{"compound": "W4Cr intermetallic", "space_group": "R-3m, #166", "system": "under biaxial strain of -2% in the (11-20) plane", "method": "DFT-r2SCAN", "calculated E_gap [eV]": 0.00}
{"compound": "ordered ScGa0.5Al0.5O3", "space_group": "R3, #146", "method": "DFT-HSE06", "calculated E_gap [eV]": 6.21}
{"compound": "ZrMoN2 (zirconium molybdenum nitride)", "space_group": "P-3m1, #164", "method": "WC", "calculated E_gap [eV]": 0.00}
{"compound": "rock-salt LaP", "system": "under biaxial strain of +2.4% in the (001) plane", "method": "PBE0", "remark": "doubtful: the step to a band edge, which was taken from another method's bands, may not hold here", "calculated E_gap [eV]": 0.82}
{"compound": "AuCu3Sn4 intermetallic", "space_group": "P2/m, #10", "system": "+3% strain applied along the [100] axis", "method": "DFT-PBEsol", "calculated E_gap [eV]": 0.00}
{"compound": "W2VCN2", "space_group": "P3m1, #156", "system": "in the NbW2CN2 lattice", "method": "DFT-PBEsol", "calculated E_gap [eV]": 0.00}
{"compound": "tetragonal TiPbO3", "space_group": "P4mm, #99", "method": "MS2", "remark": "doubtful: it relaxed to a cell whose proportions differ from the given one's by over 8%", "calculated E_gap [eV]": 1.79}
{"compound": "NiAgAsCl", "space_group": "R3m, #160", "method": "LDA (VWN)", "calculated E_gap [eV]": 0.00}
{"compound": "ordered Zr0.5Ti0.5Si", "space_group": "Pmn2_1, #31", "system": "under biaxial strain of +2% in the (010) plane", "method": "DFT-PBE", "calculated E_gap [eV]": 0.00}
{"compound": "Na4SnO3 (sodium tin oxide)", "space_group": "Cc, #9", "method": "DFT (LDA)", "calculated E_gap [eV]": 1.81}
{"compound": "ZrHfCN", "space_group": "P1, #1", "method": "DFT-r2SCAN", "calculated E_gap [eV]": 0.00}
{"compound": "8H-ZnS", "space_group": "P6_3mc, #186", "system": "under biaxial strain of -0.5% in the (10-10) plane", "method": "RPBE+D3", "calculated E_gap [eV]": 2.23, "expt.": "unstrained ZnS (8H, P63mc): band gap = 3.83 eV"}
{"compound": "HfZrTiSiO8", "space_group": "I-4m2", "method": "DFT-PBEsol", "calculated E_gap [eV]": 3.60}
{"compound": "Cu2MnGaSe4 (copper manganese gallium selenide)", "space_group": "I-4, #82", "system": "+1% strain applied along the [001] axis", "method": "DFT (LDA)", "calculated E_gap [eV]": 0.00}
{"compound": "YAlN2 (yttrium aluminum nitride)", "space_group": "P4/mmm, #123", "method": "GW (G0W0 from PBE)", "calculated E_gap [eV]": 0.83}
{"compound": "Cs4SnS4", "space_group": "P-43m", "method": "DFT-r2SCAN", "calculated E_gap [eV]": 2.63}
{"compound": "VMn2Si (vanadium manganese silicide)", "space_group": "Fm-3m, #225", "method": "BLYP", "calculated E_gap [eV]": 0.00}
{"compound": "AlRhCu2 intermetallic", "space_group": "P2/m, #10", "system": "in the AlAgCu2 lattice", "method": "DFT-PBE", "calculated E_gap [eV]": 0.00}
{"compound": "NiRuGeSi", "space_group": "Pm, #6", "system": "in the CoNiGeSi lattice", "method": "DFT-PBEsol", "calculated E_gap [eV]": 0.00}
{"compound": "BaTiO3 (barium titanium oxide)", "space_group": "Amm2, #38", "system": "+4.5% axial strain along [100] at fixed cross-section", "method": "DFT-HSE06", "calculated E_gap [eV]": 3.68, "expt.": "unstrained BaTiO3 (perovskite, P4mm): band gap = 3.3 eV (approximate)"}
{"compound": "ordered In0.5Sc0.25Al0.25N", "space_group": "Pm, #6", "method": "DFT-PBEsol", "calculated E_gap [eV]": 0.98}
{"compound": "3C-SiC", "space_group": "F-43m", "system": "+2% biaxial strain in the (001) plane", "method": "B3LYP", "calculated E_gap [eV]": 2.73, "expt.": "unstrained SiC (3C, F-43m): band gap = 2.23 eV (298 K, indirect)"}
{"compound": "ordered Cd0.5Zn0.5SnO3", "space_group": "R3, #146", "system": "under biaxial strain of +1% in the (0001) plane", "method": "PBE0@PBE", "calculated E_gap [eV]": 3.25}
{"compound": "TiO2-II", "space_group": "Pbcn, #60", "method": "GW (G0W0 from PBE)", "calculated E_gap [eV]": 4.07, "expt.": "TiO2 (Pbcn): optical gap = 3.18 eV (nanostructure, roughly, taken as an indirect gap, at an unstated temperature, by EELS and diffuse reflectance, on a nanocrystalline powder)"}
{"compound": "Ca2AuN (calcium gold nitride)", "space_group": "Fm-3m, #225", "system": "at a pressure of 10 GPa", "method": "AM05", "calculated E_gap [eV]": 0.22}
{"compound": "Hf3Ru3BiAs2 (hafnium ruthenium bismuth arsenide)", "space_group": "P3, #143", "system": "(0001) in-plane biaxial strain of +4.5%, no out-of-plane cell relaxation", "method": "DFT-PBE", "calculated E_gap [eV]": 0.00}
{"compound": "cubic Li3Bi", "space_group": "Fm-3m", "method": "DFT-PBEsol", "calculated E_gap [eV]": 0.41, "expt.": "band gap = 0.7 eV (thermal gap)"}
{"compound": "Hf4CP4", "space_group": "I4/mmm, #139", "system": "under biaxial strain of -2.4% in the (001) plane", "method": "DFT-PBE", "calculated E_gap [eV]": 0.00}
{"compound": "V3Mn3Sn2 intermetallic", "space_group": "P-6m2, #187", "system": "under biaxial strain of +1.6% in the (0001) plane", "method": "SCAN", "remark": "doubtful", "calculated E_gap [eV]": 0.00}
{"compound": "delta-Al3Pd2", "space_group": "P-3m1, #164", "method": "DFT-r2SCAN", "calculated E_gap [eV]": 0.00}
{"compound": "ordered MoS0.75Se0.5Te0.75", "space_group": "Pm, #6", "method": "PBE+D3(BJ)", "calculated E_gap [eV]": 0.59}
{"compound": "Mg2TiO4 (magnesium titanium oxide)", "space_group": "Fd-3m, #227", "system": "in the Mg2SiO4 lattice", "method": "PBE0", "calculated E_gap [eV]": 7.28}